Simulation summary

HSE06@PBE gives the (110) surface of CsCl-type CsI (Pm-3m) (9.9 Å film) a CBM depth below vacuum of 1.42 eV. When CsI (Pm-3m) is measured, the electron affinity is 0.1 eV. HSE06@PBE predicts that the ordered PbSe0.5Te0.5(11-20) surface (R-3m, rhombohedral) (9.0 Å thin film) has a CBM depth below vacuum of 3.63 eV. PBEsol gives the NiFe(11-20) surface (R-3m, rhombohedral) (7.4 Å thin film) a nearest-neighbor distance averaged over all atoms of 2.395 angstrom, a slab thickness between the outermost nuclei of 6.135 angstrom and a minimum interatomic distance of 2.375 angstrom. PBE gives gamma-TaNO a cell length a of 13.17 angstrom, a lattice parameter b of 3.891 angstrom, a lattice parameter c of 6.759 angstrom, a crystallographic density Dx of 8.490 g/cm^3, a nearest-neighbor distance averaged over all atoms of 1.958 angstrom and a β (conventional cell) of 107.6 degrees. Experiment gives TaNO (C2/m) a = 12.931, b = 3.874, c = 6.698 Å (powder X-ray diffraction, on the paper's own axes).